Within HISS, Y2Ni4AlGe3 (yttrium nickel aluminum germanide) (P-4m2) ([100] axis strained uniaxially by +3%) is found to have a computed band gap of 0.00 eV.
Within r²SCAN, intermetallic TiPt9Cu2 (I4/mmm) (I4/mmm configuration, 56% heteroatomic pairs) is found to have a computed band gap of 0.00 eV.
In3B3N4As2 (Amm2) was studied in vdW-DF-cx, where its computed band gap equals 0.00 eV.
CSe2 (Cmce) was studied in DD-r²SCANH, where its computed band gap equals 4.29 eV.
Within LDA, HfS3 (hafnium sulfide) (P21/m) ([100] axis strained uniaxially by +3%) is found to have a computed band gap of 0.87 eV. Measurements on unstrained HfS3 (ZrSe3 type, P21/m) find an optical gap of 2.8 eV (optical absorption).
Within vdW-DF2, ordered Pd5AuSe0.5S0.5 (I4/mmm) (uniaxially strained by +2% along [001], zero transverse strain) is found to have a computed band gap of 0.00 eV.
In4Ga2P5As (P3m1) ([1-100] axis strained uniaxially by +1.5%) was studied in HSE06, where its computed band gap equals 0.83 eV.
MgH12TeO9 (R3) was studied in evGW0@r²SCAN, where its computed band gap equals 7.09 eV.
Ti3TaC3 (titanium tantalum carbide) (Cmcm) (+1.6% biaxial strain in (010), no Poisson relaxation) was studied in HSE06, where its computed band gap equals 0.00 eV.
TiTa2Ge2 (titanium tantalum germanide) (P4/mbm) was studied in SCAN, where its computed band gap equals 0.00 eV.
Zn3STe2 (P3m1) was studied in HSE12, where its computed band gap equals 1.55 eV.
Within HISS, C38H52N2Te2 (P-1) is found to have a computed band gap of 2.40 eV.
V2PtPdGa2 (P-6m2) was studied in HSEsol (remark: not the ground state; doubtful), where its computed band gap equals 0.00 eV.
Ca4Mg2As2BiSb (Cm) was studied in HSE06, where its computed band gap equals 1.56 eV.
Pd3Ni3Ag2AuSn6 (R3) ((10-10) biaxial strain, ε = +1%) was studied in HSE06, where its computed band gap equals 0.00 eV.
SbGaO3 (Pnma) (at the lattice parameters of SbInO3) was studied in HSE06, where its computed band gap equals 3.37 eV.
SnCd3S4 (tin cadmium sulfide) (Pm) was studied in HSE06, where its computed band gap equals 1.58 eV.
Within HSE06, Sn3O4 (tin oxide) (P21/c) is found to have a computed band gap of 2.49 eV. Measurements on Sn3O4 (P21/c) find a band gap of 2.61 eV (nanostructure, diffuse reflectance).
Within PBEsol+DMFT, TiMnSb (P4/nmm) (+1.12% shear strain between [001] and [100]) is found to have a computed band gap of 0.00 eV.
ordered Y2LiIn0.5Ga0.5 (R-3m) was studied in r²SCAN, where its computed band gap equals 0.00 eV.
Cu2AsCl (P3m1) was studied in r²SCAN+D3(BJ), where its computed band gap equals 0.00 eV.
Within HSE06+D3, CO2 (Pa-3) is found to have a computed band gap of 8.56 eV.
ordered SnCdSe0.5Te1.5 (Cmmm) (at the lattice parameters of Sn2Ge2SeTe3) was studied in HSE06, where its computed band gap equals 0.00 eV.
CaRhO6Br (P312) ((0001) biaxial strain, ε = +1.2%) was studied in B1WC, where its computed band gap equals 2.33 eV.